DFT results

Crystal; Space group; System; Functional; Remark; Result; measured
Co5Ni7; Cmmm; -; hybrid DFT (HSE06); -; "density of states N(E) averaged over approximately EF ± 0.4 eV 0.331 states/eV per atom; DOS spin polarization near EF -35.15 %; maximum local spin moment 2.208 μB"; -
SrY2Se4; P2/m; -; DFT (PBEsol); -; lowest optical-branch frequency at the BZ center (negative for an imaginary mode) 60.70 cm^-1; -
Co4PdFe intermetallic; Pmm2, No. 25; -; DFT (LDA); -; mean atomic volume 11.0 Å³ per atom; -
Sc2VPO8; I-4m2; -; vdW-DF3-opt2; -; computed Eg (direct) 2.938 eV; ScV0.5P0.5O4 (alloy, I41/amd): band gap 3.46 eV (295 K, diffuse reflectance)
CdZn3Se2Te2; Pmm2; -; Stillinger-Weber (force field); without LO-TO splitting; maximum zone-center phonon frequency (no LO-TO splitting) 314 cm^-1; -
Fe4IrNiGe2; P-4m2; -; hybrid DFT (HSE06); -; magnetization M 1.49 Bohr magnetons per atom; -
CaCu2Te2 (calcium copper telluride); P-3m1, No. 164; -; DFT (PBEsol); -; lowest optical-branch frequency at the BZ center (negative for an imaginary mode) 28.77 cm^-1; -
Lu4FeMg3 intermetallic; P4/mmm, No. 123; -; r2SCAN+rVV10; -; mean atomic volume 23.2 Å³ per atom; -
Rh4NiCu intermetallic; P3m1, No. 156; uniaxially strained by -2.4% along [0001]; SCAN+rVV10; -; computed band-gap energy 0.00 eV; -
Pt2ZrSe3Te3; P31m, No. 157; -; DFT (LDA); -; computed band-gap energy 0.32 eV; -
ScLaOS2; P4/nmm, No. 129; -; DFT (r2SCAN); -; "harmonic average of the effective mass of holes over crystal directions 0.862 m_0; median of the energy distribution of optical transitions 5.690 eV"; -
Pt2B (platinum boride); Pnnm, No. 58; -; PET-OMat-S (machine-learned potential); -; bulk elastic modulus 226 GPa; -
YHfTaO6; P-31c; -; SOGGA11; -; "elastic modulus C33 163.4 GPa; elastic modulus C44 49.67 GPa; ν_VRH 0.300; polycrystalline P-wave velocity 5.495 km s⁻¹; speed of sound (shear waves, polycrystal) 2.939 km s⁻¹; Debye temperature from elastic constants 408.4 K"; -
Na2ZnMnCl6 (sodium zinc manganese chloride); R3, No. 146; -; DFT (PBEsol); -; electron effective mass m* 1.25 m_0; -
vacancy-ordered double perovskite caesium hexachloroplatinate; -; +1.6% strain along the [110] axis, no transverse cell relaxation; evGW0@r2SCAN; -; computed Eg (direct) 5.089 eV; unstrained Cs2PtCl6 (Fm-3m): optical gap 2.16 eV (powder)
Al4N2PAs; R3m, No. 160; (11-20) biaxial strain, ε = +1.2%; DFT (r2SCAN); -; lattice strain Δd/d0 of the (11-20) planes -0.749 %; -
InGa2TeSe2; P3m1; at 0.5 GPa; M06-HF; -; computed band-gap energy 5.47 eV; -
Co2Pt5Ni3Si5 (cobalt platinum nickel silicide); R3m, No. 160; -; PET-OMat-S (machine-learned potential); -; "elastic modulus C11 176.5 GPa; elastic modulus C12 164.6 GPa; elastic modulus C13 146.3 GPa; elastic modulus C33 187.6 GPa; elastic modulus C44 29.47 GPa"; -
AlN; F-43m; at 6 GPa; DFT (r2SCAN); -; electron effective mass m* 0.37 m_0; -
NbWAl6; C2/m; -; WC; -; density of states N(E) averaged over approximately EF ± 0.2 eV 0.429 states/eV per atom; -
Si3H12AlN; R3m, No. 160; -; mTASK; -; electron effective mass m* 1.42 m_0; -
Sn4Se3S; C2, No. 5; -; PET-OMat-S (machine-learned potential); -; mean atomic volume 27.5 Å³ per atom; -
Mg2In2S3Te2; P-3m1; -; r2SCAN+D3(BJ); -; computed band-gap energy 1.51 eV; -
Zr3CuN (zirconium copper nitride); Cmcm, No. 63; -; PET-MAD-S 1.6 (machine-learned potential); -; mean atomic volume 16.7 Å³ per atom; -
FeNi6Ge; P4/mmm; -; DFT (PBEsol); -; lowest optical-branch frequency at the BZ center (negative for an imaginary mode) 144.3 cm^-1; -
tetragonal perovskite SRO; I4/mcm, No. 140; -; hybrid DFT (HSE06); -; mean atomic volume 11.9 Å³ per atom; SrRuO3 (Pnma): volume 12.08 Å³/atom (diffraction)
Co2PdCu2; C2/m; spins up-up-down; DFT (LDA); -; "maximum local spin moment 1.525 μB; relative energy vs. the run started with all spins parallel 140.3 meV per Co atom"; -
C34H24O2; C2/c, No. 15; -; rVV10; -; "polycrystalline shear modulus in the Voigt-Reuss-Hill approximation 4.98 GPa; Young's modulus (Voigt–Reuss–Hill average) 13.13 GPa; ν_VRH 0.318"; -
Sc3GeN; Pm-3m; -; N12; -; "ν_VRH 0.215; polycrystalline P-wave velocity 7.237 km s⁻¹; speed of sound (shear waves, polycrystal) 4.359 km s⁻¹; Debye temperature from elastic constants 571.6 K"; -
TiNi2Ga; P4/mmm; +1.6% biaxial strain in the (001) plane; DFT (r2SCAN); -; mean atomic volume 12.9 Å³ per atom; unstrained TiNi2Ga (Fm-3m): volume 12.71 Å³/atom (diffraction)
AlIn5As2P4; P1, No. 1; (010) biaxial strain, ε = +0.5%; hybrid DFT (HSE06); -; "largest As–ligand distance in the first coordination shell 2.653 angstrom; lattice strain Δd/d0 of the (010) planes -0.414 %"; -
Ge2BiSc3Te8; Pm, No. 6; -; r2SCAN+rVV10; -; mean atomic volume 30.4 Å³ per atom; -